DFT results

Zn3SeTe2 [Pmm2, no. 25], Sb replacing Te (Sb_{Te}) (site 2 of 3), 1/8 substitution by r²SCAN => a-axis length 4.162 Å, b-axis lattice constant 12.69 Å, unit cell dimension c 6.007 Å, mean distance between the dopant and its 4 nearest neighbours 2.599 Å, relative variation of the volume per atom -0.366 %
CaLa2Pt2 [P4/mbm, no. 127], (100) facet, slab thickness = 11.9 Å by PET-MAD-S 1.6 (machine-learned potential) => surface formation energy 0.99 J m-2
ZrWMo2S8 [P3m1], Bi substituting for Zr, 1 in 4 by DFT-LDA (remark: doubtful: it includes the strain energy of another functional's geometry) => substitution energy E_sub 5.23 eV
ordered Au2Zn0.5Hg0.5GeS4 [Pm, no. 6] by PET-OMAD-S (machine-learned potential) (remark: doubtful: the cell and its end members may not have kept one structure) => Au2HgGeS4–Au2ZnGeS4 mixing energy (Pmn21 endmembers as reference) 2.843 meV atom⁻¹
In6NP5 [Pmm2, no. 25], Ge replacing In (Ge_{In}) (site 4 of 4), 1/12 substitution by r²SCAN+rVV10 (remark: doubtful) => substitution energy E_sub 0.95 eV
CdF2 (cadmium fluoride) [P4_2/mnm, no. 136], (110) facet, slab thickness = 10.8 Å by r²SCAN => IP 8.20 eV [measured: CdF2 (Fm-3m): ionisation energy = 11.7 eV (photoemission threshold, Ar-sputtered and annealed surface, UPS)]
c-indium oxide by GGA-PBEsol => a-axis length 10.16 Å [measured: a = 10.117 Å (C-rare earth, 298 K)]
Mg4Ag2Cu [R-3m, no. 166], Ca replacing Mg (Ca_{Mg}) (11-fold site), 1/16 substitution by HSE => density of states within about 0.4 eV of the Fermi energy 0.301 states/eV per atom
TaSn2 [P6_222, no. 180], (11-20) facet, slab thickness = 11.6 Å by r²SCAN => mean nearest-neighbour (NN) spacing 2.855 Å, film thickness (nucleus to nucleus) 10.93 Å, shortest interatomic distance 2.736 Å
Hf2Cr3Si [P6_3/mmc, no. 194], La replacing Hf (La_{Hf}), 1/12 substitution by r²SCAN+SOC (remark: doubtful: it includes the strain energy of another functional's geometry) => substitution energy E_sub 2.74 eV
PdAg [P-6m2, no. 187], neutral N in an interstitial position (N_{i}), supercell size: 36 atoms by rev-vdW-DF2 => density of states within about 0.4 eV of the Fermi energy 0.462 states/eV per atom
Hf2CuZn6 [P-3m1, no. 164], (10-10) facet, slab thickness = 9.2 Å by HSE12s => density of states within about 0.2 eV of the Fermi energy 0.472 states/eV per atom
ordered Zr0.5Ti0.5SnSe4 [P3m1, no. 156], neutral Sn-site vacancy (V_{Sn}) (site 2 of 2), pure-element reservoirs, 48-atom supercell by BEEF-vdW (remark: doubtful: it includes the strain energy of another functional's geometry) => E_form 3.76 eV
Sn3Bi6SbAs2 [C2/m, no. 12] by MACE-MPA-0 (machine-learned potential) => bulk modulus B_0 46 GPa
Sn8Se7S [P1] by r²SCAN+rVV10 => ρ 5.916 g/cc, mean nearest-neighbour (NN) spacing 2.709 Å, a-axis length 7.614 Å, b-axis lattice constant 7.626 Å, unit cell dimension c 8.334 Å, mean interatomic distance between sulfur and its 3 nearest neighbouring atoms 2.658 Å
MoSi2-type Cr2Al, Cu replacing Cr (Cu_{Cr}), 1/18 substitution by OFR2 => density of states within about 0.4 eV of the Fermi energy 0.712 states/eV per atom
La2PtGe3 [Pmm2, no. 25], Ca replacing La (Ca_{La}) (next to 8 Ge and 4 Pt), 1/8 substitution by WC (remark: doubtful: it includes the strain energy of another functional's geometry) => substitution energy E_sub 0.66 eV
MgAg2I4 [I-42m, no. 121] by PET-MAD-S 1.6 (machine-learned potential) => volume 38.0 Å3/atom
NdCoAsO [P4/nmm] by r²SCAN => volume 16.6 Å3/atom
CaMgMo2O8 [P2, no. 3] by HSE => calculated E_gap 4.11 eV
Sr2Pd3AlSi4 [P-4m2, no. 115] by TM => density of states within about 0.4 eV of the Fermi energy 0.378 states/eV per atom
Co3Ni2 [R-3m, no. 166] by MACE-MPA-0 (machine-learned potential) => volume 10.9 Å3/atom
MgRu2Sn2 [P4/mbm], (100) surface, 3.7 Å film by r²SCAN => surface formation energy 1.70 J m-2
HfNb11 [C2/m] by HSE => density of states within about 0.4 eV of the Fermi energy 1.168 states/eV per atom
RbCdInI6 [P312, no. 149] by GGA-PBEsol => one-third of the trace of the high-frequency dielectric tensor 4.090, static refractive index n(0) averaged over directions 2.022
Mo2IrRh5 [Amm2, no. 38], neutral Rh-site vacancy (V_{Rh}) (site 3 of 3), pure-element reservoirs, 32-atom supercell by MACE-MPA-0 (machine-learned potential) => E_form 2.40 eV
Mn3TeO8 [P2, no. 3], neutral Mn-site vacancy (V_{Mn}) (site 3 of 3), supercell size: 24 atoms by PBEsol+DMFT => max. long-lived d moment (PM state) 2.982 μ_B, largest equal-time local magnetic moment of any d shell 3.168 μ_B
GaTaO4 [Pnc2] by GAM => calculated widest gap in the density of states around E_F 3.522 eV, calculated energy of the lowest unoccupied state relative to the highest occupied state 3.522 eV [measured: GaTaO4 (P2/c): band gap = 4.61 eV (powder, diffuse reflectance)]
Hf2Zr2C3 [P-1, no. 2], N replacing C (N_{C}) (next to 3 Hf and 3 Zr), 1/12 substitution by HSE => density of states within about 0.4 eV of the Fermi energy 0.274 states/eV per atom
β-iron disilicide, Be replacing Si (Be_{Si}) (site 2 of 2), 1/16 substitution by MACE-MPA-0 (machine-learned potential) => substitution energy E_sub 0.59 eV
Mn2Pd7Sn3 [I4/mmm, no. 139], neutral Pd-site vacancy (V_{Pd}) (next to 8 Pd and 6 Sn), supercell size: 24 atoms by HSE => density of states within about 0.4 eV of the Fermi energy 0.323 states/eV per atom, spin polarisation in the vicinity of the Fermi level -2.01 %, total magnetization of the cell 18.34 μ_B, largest on-site spin moment 4.491 μ_B
SnMoS2Se2 [P1, no. 1], Cl replacing S (Cl_{S}) (site 1 of 4), 1/12 substitution by r²SCAN+rVV10 => a-axis length 3.384 Å, b-axis lattice constant 6.432 Å, unit cell dimension c 12.81 Å, mean distance between the dopant and its 3 nearest neighbours 2.872 Å, relative variation of the volume per atom -0.277 %